| formula | space group | case | functional | remark | result | measured |
|---|---|---|---|---|---|---|
| Ti2CuAl | #47 | - | revTPSS | - | DOS within ~0.2 eV of E_F 0.992 states/eV per atom | - |
| NiFe | Pm-3m | - | revPBE | - | DOS within ~0.2 eV of E_F 1.622 states/eV per atom; Fermi velocity averaged over the Fermi surface 2.657 10⁵ m/s; spin polarisation of the electronic states near the Fermi level -80.46 %; maximum local spin moment 2.943 Bohr magnetons; structural energy difference relative to the P4/mmm form 128.7 meV/atom | NiFe (alloy, Fm-3m): ordered moment = 2.6 μB (for Fe, neutron diffuse scattering) |
| MoVS2Te2 | #156 | +1.5% axial strain in the [1-100] direction | PBE+D3(BJ) | - | DOS within ~0.2 eV of E_F 0.301 states/eV per atom; spin polarisation of the electronic states near the Fermi level -57.72 %; maximum local spin moment 0.599 Bohr magnetons; elastic strain energy 2.112 meV/atom; σ_uniaxial (tensile > 0) 2.117 GPa | - |
| Pt2Ni2GeSi3 | #6 | +2% axial strain in the [100] direction | rSCAN | - | DOS within ~0.2 eV of E_F 0.241 states/eV per atom | - |
| TaHf2NbGe4 | #47 | -1.2% (001) biaxial strain | DFT-PBEsol | - | DOS within ~0.2 eV of E_F 0.458 states/eV per atom; elastic strain energy 2.705 meV/atom; mean in-plane stress σ_∥ (positive = tensile) -2.094 GPa | - |
| HfNiAl2 | #139 | at p = 4.5 GPa | RPBE | - | DOS within ~0.2 eV of E_F 0.653 states/eV per atom | - |
| Fe2CoGa | #225 | - | DFT-PBE | - | DOS within ~0.2 eV of E_F 1.095 states/eV per atom; Fermi velocity averaged over the Fermi surface 2.688 10⁵ m/s; spin polarisation of the electronic states near the Fermi level -54.19 %; maximum local spin moment 2.022 Bohr magnetons | - |
| Fe5Co4Pt | #123 | - | DFT-PBEsol | - | DOS within ~0.2 eV of E_F 0.713 states/eV per atom; spin polarisation of the electronic states near the Fermi level -54.60 %; maximum local spin moment 2.887 Bohr magnetons | - |
| WC-type niobium(III) nitride | - | (10-10) plane strained biaxially by +2.4%, remaining dimensions unchanged | DFT-PBEsol | - | DOS within ~0.2 eV of E_F 0.100 states/eV per atom; mean in-plane stress σ_∥ (positive = tensile) 18.21 GPa | - |
| PtPdGe2 | P21/m | +1.5% uniaxial strain along [010] | DFT-PBEsol | - | DOS within ~0.2 eV of E_F 0.259 states/eV per atom; elastic strain energy 0.997 meV/atom; σ_uniaxial (tensile > 0) 1.404 GPa | - |
| HfVSi2 | Pmmm | - | DFT-r2SCAN | - | DOS within ~0.2 eV of E_F 0.650 states/eV per atom; Fermi velocity averaged over the Fermi surface 4.230 10⁵ m/s; G_H 64.76 GPa; VRH-averaged elastic modulus E 169.2 GPa; VRH Poisson's ratio 0.306; v_L (polycrystal) 5.423 km s⁻¹ | - |
| PtCoAl2 | P4/mmm | - | DFT (LDA) | - | DOS within ~0.2 eV of E_F 0.489 states/eV per atom; Fermi velocity averaged over the Fermi surface 4.810 10⁵ m/s; spin polarisation of the electronic states near the Fermi level -1.44 %; maximum local spin moment 0.589 Bohr magnetons | - |
| Ag3Cu3In2 | #25 | - | DFT-PBEsol | - | DOS within ~0.2 eV of E_F 0.298 states/eV per atom | - |
| ZrTiN2 | #123 | - | RPBE | - | DOS within ~0.2 eV of E_F 0.435 states/eV per atom; Fermi velocity averaged over the Fermi surface 6.992 10⁵ m/s | - |
| CoCuInSb | #31 | +2.4% (001) biaxial strain | DFT-r2SCAN | - | DOS within ~0.2 eV of E_F 0.600 states/eV per atom | - |
| Ti2S2SeTe | - | 2D sheet | DFT-PBEsol | doubtful | DOS within ~0.2 eV of E_F 0.353 states/eV per atom | - |